Simulation summary

Formula	Symmetry	Case	expt.	Functional	Remark	Result
Co3Ni2Si10	Immm	-	-	PBE	-	longest distance from Co to its first shell of neighbours 2.323 Å
ordered Ga0.5Al0.5As	P3m1	-	-	PBE	-	theoretical smallest direct gap 0.757 eV
ZnO	-	under uniaxial strain of -1.2% in the [0001] direction	ZnO (P63mc): highest zone-centre phonon = 552 cm⁻¹ (the silent B1 mode, at 10 K, by inelastic neutron scattering, on a single crystal)	PBE	without LO-TO splitting	highest zone-center phonon 513 cm⁻¹
AlB2N3	Cm	-2.4% isotropic strain within the (001) plane	-	LDA	-	theoretical band gap 3.02 eV
TaNbWC3	P3m1	-1.5% uniaxial strain along [0001]	-	r2SCAN	doubtful: the k-mesh, or the interpolation on it, may be too coarse	density of states within about 0.2 eV of the Fermi level 0.377 states/eV per atom
YLaO3	P3m1	under uniaxial strain of +3% in the [11-20] direction	-	HSE06@PBE	-	theoretical smallest direct gap 6.248 eV
ordered W0.5Mo0.5Te2	P-6m2	-	-	rev-vdW-DF2	-	theoretical band gap 0.74 eV
Al3P2Sb	P3m1	-	-	HSEsol	-	theoretical band gap 0.78 eV